Computed values

formula & space group & case & theory & remark & theoretical band gap [eV] & experiment \\
\hline
Sn2Ge3C & Imm2 & (100) surface, 9.7 Å film & HISS & - & 0.5 & - \\
Al2Cr & I4_1/amd & (0 0 1)-oriented surface, 5.8 Å slab & LDA & - & 0.0 & - \\
ZnHgMg2S4 & P3m1 & (11-20)-oriented surface, 9.9 Å slab & SG4 & - & 1.8 & - \\
TaTi2Si6 & C222 & (0 0 1)-oriented surface, 19.6 Å slab & r2SCAN & - & 0.0 & - \\
wolframite-type WNiO4 & - & (0 1 0)-oriented surface, 5.6 Å slab & HSE06 & not the ground state & 4.1 & WNiO4 (P2/c): optical gap 3.0 eV (from a Tauc plot that assumes an indirect gap, at room temperature, by optical absorption, on a platelet of compacted powder) \\
NiAu2 & - & (001) film, about 13 Å thick & BEEF-vdW & - & 0.0 & - \\
SrAg2GaSi & I4mm & - & HSE06 & - & 0.0 & - \\
Pt4Sn & Imma & - & LDA & - & 0.0 & - \\
Hf2N2Se & P63/mmc & (11-20) surface, 7.2 Å film & r2SCAN & - & 1.9 & - \\
Y2Cs2S3Te & P3m1 & - & HSE06 & - & 1.7 & - \\
NbRhSe2Te2 & Pm & - & HSE06+D3(BJ) & - & 0.0 & - \\
Sc2GeN & P6_3/mmc & (10-10)-oriented surface, 13.9 Å slab & HSE06 & - & 0.0 & - \\